Simulation summary

With vdW-DF2, we obtain for a (1 0 1)-oriented surface of Zr3Ti2Ag in No. 123 (film thickness 11.9 Å) a calculated band gap of 0.00 eV.
With HISS+SOC, we obtain for a (11-20)-oriented surface of SrCoO6At in No. 149 (film thickness 5.2 Å) a calculated band gap of 3.15 eV.
Calculations on ordered In0.2Al0.8As0.2Sb0.8 in No. 160 with HISS yield a calculated band gap of 0.82 eV.
Calculations on a (100) film of Hf4Se (about 8 Å thick, with Zr for the outermost Hf) with LDA yield a calculated band gap of 0.00 eV.
With HSE, we obtain for the (100) surface of TaPd in P4/nmm (9.8 Å film) a calculated band gap of 0.00 eV.
Calculations on a (0 1 0)-oriented surface of NbW2Mo3 in No. 65 (film thickness 19.0 Å) with HSE yield a calculated band gap of 0.00 eV.
With HSE, we obtain for a (11-20)-oriented surface of CoAg in No. 156 (film thickness 5.4 Å) a calculated band gap of 0.00 eV.
Calculations on a (1 1 1)-oriented surface of Ni2As in No. 225 (film thickness 6.2 Å) with HSEsol yield a calculated band gap of 0.00 eV.
Calculations on a (1 1 0)-oriented surface of Ti2TaNb8 in No. 12 (film thickness 8.6 Å) with HISS yield a calculated band gap of 0.00 eV.
Calculations on a (1 1 0)-oriented surface of Zr4NO in No. 109 (film thickness 10.7 Å) with WC yield a calculated band gap of 0.00 eV.
Calculations on the (110) surface of Ag8In3 in C2/m (7.4 Å film) with HISS yield a calculated band gap of 0.00 eV.
Calculations on the (10-10) surface of YbAuIn in P-62m (13.5 Å film) with HSE yield a calculated band gap of 0.00 eV.
Calculations on RbAgF2 in No. 166 with HSE yield a calculated band gap of 4.30 eV.
With HSE, we obtain for a (10-10)-oriented surface of CoAuCu4Sn6 in No. 164 (film thickness 10.6 Å) a calculated band gap of 0.00 eV.
Calculations on CeNi2Si2 in I4/mmm with PBEsol+SOC yield a calculated band gap of 0.00 eV. In the lab, it shows a band gap of 0 eV (a metal, no gap).
With PBE0@PBE, we obtain for a sheet of 6H-PbI2 in P3m1 (1 layer) a calculated band gap of 3.97 eV. Experimentally, PbI2 (R-3m) has a band gap of 2.98 eV (film, 1 layer, scanning tunnelling spectroscopy).